According to r2SCAN meta-GGA, Hf substituting for Ti (site 3 of 3) in Ti6C5N (P-3m1) (16.7% Hf) has a unit-cell parameter a of 3.095 Å, a unit-cell edge length c of 15.12 Å, an average nearest-neighbor distance at the 6-coordinate dopant site of 2.258 Å and a relative change in volume per atom of 3.913 %.
According to DFT (PBEsol), the S_{Cl} defect in KCl (Immm, orthorhombic) (-1% biaxial strain in the (110) plane, 1/16 doping) has a unit-cell parameter a of 4.371 Å, a cell length b of 4.481 Å, a unit-cell edge length c of 6.181 Å, an average nearest-neighbor distance at the 6-coordinate dopant site of 3.160 Å and a relative change in volume per atom of 0.695 %.
Experimentally, PrH3O3 (P63/m) has a = 6.48, c = 3.77 Å (Y(OH)3 type) and a density of 4730 kg/m³, or 4.73 g/cm³ (hexagonal). At the DFT (PBE) level, hexagonal PrH3O3 shows a unit-cell parameter a of 6.536 Å, a unit-cell edge length c of 3.738 Å, a density of 4.609 g cm⁻³, a mean distance to the closest neighbouring atom of 1.197 Å and a min. internuclear distance of 0.974 Å.
According to DFT-LDA, the Al_{Pb} defect (next to 3 Se and 3 Te) in Pb4SSeTe2 (R3m, rhombohedral) (25% Al doping) has a unit-cell parameter a of 4.079 Å, a unit-cell edge length c of 44.48 Å, an average nearest-neighbor distance at the 6-coordinate dopant site of 2.761 Å and a relative change in volume per atom of -8.859 %.
According to DFT (PBEsol), 2H-CuGaO2 has a unit-cell parameter a of 2.969 Å and a unit-cell edge length c of 11.42 Å.
According to DFT (PBEsol), Ga4Al2N3P3 (P3m1) has a unit-cell parameter a of 3.480 Å and a unit-cell edge length c of 17.31 Å.
In the lab, Sc2O2S (P63/mmc) shows a = 3.527 Å (hexagonal). At the r2SCAN meta-GGA level, Sc2O2S (P63/mmc) shows a unit-cell parameter a of 3.537 Å and a unit-cell edge length c of 12.57 Å.
According to DFT (PBE), P substituting for As in TaAs (I41md) (1 in 18) has a unit-cell parameter a of 3.452 Å, a unit-cell edge length c of 11.78 Å, an average nearest-neighbor distance at the 6-coordinate dopant site of 2.573 Å and a relative change in volume per atom of -0.554 %.
At the r2SCAN meta-GGA level, B3SbAs2 (Imm2, orthorhombic) shows a unit-cell parameter a of 3.494 Å, a cell length b of 10.48 Å, a unit-cell edge length c of 4.949 Å, a density of 5.571 g cm⁻³, a mean distance to the closest neighbouring atom of 2.099 Å and a min. internuclear distance of 2.072 Å.
In experiments on ZnIn2Se4 (I-42m), a = 5.711, c = 11.421 Å (powder X-ray diffraction). At the DFT (PBE) level, defect stannite ZnIn2Se4 shows a unit-cell parameter a of 5.859 Å and a unit-cell edge length c of 11.54 Å.
According to DFT (PBE), LiPd2Sb (Fm-3m, cubic) has a unit-cell parameter a of 6.369 Å, a density of 8.782 g cm⁻³, a mean distance to the closest neighbouring atom of 2.758 Å and a min. internuclear distance of 2.758 Å.
According to DFT (PBE), BaSrTi2O6 (Cm, monoclinic) has a unit-cell parameter a of 5.670 Å, a cell length b of 5.650 Å, a unit-cell edge length c of 8.009 Å and a cell angle beta (conventional cell) of 90.31 °.
According to DFT (PBE), HfSn2GeO8 (Pm, monoclinic) has a unit-cell parameter a of 4.746 Å, a cell length b of 3.166 Å and a unit-cell edge length c of 9.524 Å.
At the DFT (PBE) level, Si2CGe (P3m1, trigonal) shows a unit-cell parameter a of 3.466 Å, a unit-cell edge length c of 5.980 Å, a density of 3.758 g cm⁻³, a mean distance to the closest neighbouring atom of 2.053 Å and a min. internuclear distance of 1.923 Å.
According to rev-vdW-DF2, the Br_{Se} defect (site 5 of 7) in ordered PtS0.6Se1.4 (P3m1, trigonal) (4.76% Br doping) has a unit-cell parameter a of 3.721 Å, a unit-cell edge length c of 25.09 Å, an average nearest-neighbor distance at the 3-coordinate dopant site of 2.676 Å and a relative change in volume per atom of 1.125 %.
At the r2SCAN meta-GGA level, the Pb_{Sb} defect in NbFeSb (F-43m, cubic) (site fraction 1/8) shows a unit-cell parameter a of 5.939 Å, an average nearest-neighbor distance at the 4-coordinate dopant site of 2.622 Å and a relative change in volume per atom of 0.768 %.